Crystal & Space group & Method & Theoretical bandgap [eV] & experiment \\
\hline
Cs2SnI2Br4 & I4/mmm & HSE06 hybrid DFT & 1.55 & Cs2SnI2Br4 (alloy, Fm-3m): band gap 1.63 eV (film, from diffuse reflectance spectra) \\